First-principles data

* Zr₄Ta₃TiGe₄ (I4̄2m): PBEsol (remark: without LO-TO splitting) highest zone-center phonon frequency 307 cm⁻¹
* Ag₄SrSb₂ (R3̄m): PBEsol (remark: without LO-TO splitting) highest zone-center phonon frequency 151 cm⁻¹
* MnCo₂Ga₃ (P4/mmm): PBEsol (remark: without LO-TO splitting) highest zone-center phonon frequency 263 cm⁻¹
* HfPt₂Ge₃ (Pm): PBEsol (remark: without LO-TO splitting) highest zone-center phonon frequency 244 cm⁻¹
* SnSiC (Imm2), on the lattice of GeSiC: r2SCAN (remark: without LO-TO splitting) highest zone-center phonon frequency 756 cm⁻¹
* Zr2AuAs4 (P-4m2), on the lattice of Zr2CuAs4: PET-OMat-S (machine-learned potential) (remark: without LO-TO splitting) highest zone-center phonon frequency 235 cm⁻¹
* Li₂Mg₂TlGaO₆ (C2): PBEsol (remark: without LO-TO splitting) highest zone-center phonon frequency 574 cm⁻¹
* Ca₂AuAs (Fm3̄m): WC (remark: without LO-TO splitting) highest zone-center phonon frequency 196 cm⁻¹
* Nb₂RuAg (P4/mmm): LDA (remark: without LO-TO splitting) highest zone-center phonon frequency 257 cm⁻¹
* TiAgAl5 (P4/mmm): SevenNet-0 (machine-learned potential) (remark: without LO-TO splitting) highest zone-center phonon frequency 294 cm⁻¹
* Ti₂MoZr₆N₃ (C2/m), -3% uniaxial strain along [010], other dimensions held: r2SCAN (remark: without LO-TO splitting) highest zone-center phonon frequency 692 cm⁻¹
* Pb₃MgSe₂Te₂ (R3m), -1% biaxial strain in the (10-10) plane: SevenNet-0 (machine-learned potential) (remark: without LO-TO splitting) highest zone-center phonon frequency 203 cm⁻¹
* Ag₂ZnHfTe₄ (I4̄2m): PET-MAD-S 1.6 (machine-learned potential) (remark: without LO-TO splitting) highest zone-center phonon frequency 180 cm⁻¹
* TlInSeCl₆ (I4̄): r2SCAN (remark: without LO-TO splitting) highest zone-center phonon frequency 290 cm⁻¹
* La₂SbSe (R3̄m): PBEsol (remark: without LO-TO splitting) highest zone-center phonon frequency 162 cm⁻¹
* WTiO₄ (Imm2): HSE12 (remark: without LO-TO splitting) highest zone-center phonon frequency 849 cm⁻¹
* Sr₂SeH₂ (I4/mmm), +2.25% shear strain between [110] and [001]: PBEsol (remark: without LO-TO splitting) highest zone-center phonon frequency 929 cm⁻¹
* scheelite CaWO₄, at 3 GPa: PET-OMat-S (machine-learned potential) (remark: without LO-TO splitting) highest zone-center phonon frequency 863 cm⁻¹ [measured: CaWO4 (scheelite, I41/a) at ambient pressure: highest zone-centre phonon 912 cm⁻¹ (single crystal, Raman, Ag mode)]
* YSc₂Ga₃N₆ (P3̄m1): PET-OMat-S (machine-learned potential) (remark: without LO-TO splitting) highest zone-center phonon frequency 644 cm⁻¹
* A-type Y₂O₃: HSE06 (remark: without LO-TO splitting) highest zone-center phonon frequency 504 cm⁻¹ [measured: Y2O3 (Ia-3): highest zone-centre phonon 592 cm⁻¹ (powder, Raman)]
* HgP₂ (P6₃/mmc): r2SCAN (remark: doubtful: it relaxed to a cell whose proportions differ from the given one's by over 8%; without LO-TO splitting) highest zone-center phonon frequency 536 cm⁻¹
* NiCuAg3 (Cm), at 4 GPa: MACE-MPA-0 (machine-learned potential) (remark: without LO-TO splitting) highest zone-center phonon frequency 193 cm⁻¹
* ScLiZnAl (F-43m): PBEsol (remark: without LO-TO splitting) highest zone-center phonon frequency 407 cm⁻¹
* BaAgSi6 (P4/mmm): HSE06 (remark: without LO-TO splitting) highest zone-center phonon frequency 444 cm⁻¹
* SnGeSi6 (P-42m), +1.2% biaxial strain in the (001) plane: PBEsol (remark: without LO-TO splitting) highest zone-center phonon frequency 460 cm⁻¹
* B2NP (P-4m2): PET-OMAD-S (machine-learned potential) (remark: without LO-TO splitting) highest zone-center phonon frequency 910 cm⁻¹
* Rh₅Ni (P4/mmm), +2% uniaxial strain along [001]: PBEsol (remark: without LO-TO splitting) highest zone-center phonon frequency 246 cm⁻¹
* In₂Ga₃AlAs₆ (Pmm2): r2SCAN (remark: without LO-TO splitting) highest zone-center phonon frequency 364 cm⁻¹
* CaMg₂Sb₂ (P3̄m1), at 4 GPa: LDA (remark: without LO-TO splitting) highest zone-center phonon frequency 270 cm⁻¹
* BaSr₃SnGe₃ (Pmm2): PBEsol (remark: without LO-TO splitting) highest zone-center phonon frequency 183 cm⁻¹
* MgHfSb (P4/nmm): HSE06 (remark: without LO-TO splitting) highest zone-center phonon frequency 257 cm⁻¹
* Zn₂CdHgS₃Se (Amm2): PET-OMat-S (machine-learned potential) (remark: without LO-TO splitting) highest zone-center phonon frequency 284 cm⁻¹